Computed values

Ta5MoN6 (space group P-6m2, no. 187)
functional: WC
density of states within about 0.4 eV of the Fermi level: 0.178 states/eV per atom

zinc-blende BeO
functional: GGA-PBE
volume: 7.0 Å³/atom
measured: BeO (P63mc): volume 6.90 Å³/atom (diffraction)

Ta2Nb2ZrWN6 (space group P-6, no. 174)
functional: PET-OMat-S (machine-learned potential)
shear modulus (Hill average): 157.9 GPa
Young's modulus (Hill average): 398.9 GPa
elastic constant C11: 464.9 GPa
elastic constant C12: 207.9 GPa
elastic constant C13: 151.9 GPa
elastic constant C33: 570.0 GPa

YSc2AlN4 (space group Cm, no. 8), +1.5% (100) biaxial strain
functional: r²SCAN+rVV10
mean electron effective mass: 0.31 m_e

VMo2TaC4 (space group R3m)
functional: GGA-PBE
formation energy: -0.22 eV/atom

MgMn2S4 (space group Fd-3m, no. 227)
functional: DFT-LDA
density of states within about 0.4 eV of the Fermi level: 0.663 states/eV per atom
spin polarisation near the Fermi level: -86.66 %
largest spin moment on one atom: 1.947 μB

delafossite CuTaN2 (space group R-3m, no. 166), -3% uniaxial deformation along [1-100], cell otherwise fixed
functional: GGA-PBE
remark: doubtful
mean electron effective mass: 0.29 m_e

Sn2Ge3Si7 (space group Cm, no. 8)
functional: PET-MAD-S 1.6 (machine-learned potential)
remark: without LO-TO splitting
highest zone-center phonon frequency: 480 cm-1